First-principles data

At the r²SCAN+U level, AuNi2AgCs4O8 (space group Cm, no. 8) shows a volume of 23.2 Å³ per atom.
In experiments on ZnGeN2 (Pna21), the band gap is 3.2 eV (powder, diffuse reflectance at room temperature). In experiments on ZnGeN2 (orthorhombic, Pna21), the band gap is 3.3 eV. At the HSE06 level, ZnGeN2 (space group I-42d) shows a calculated least direct gap of 3.02 eV, a calculated band gap with spin-orbit coupling of 3.02 eV, a density of 6.08 g/cm³ and an energy above competing phases of 9 meV/atom.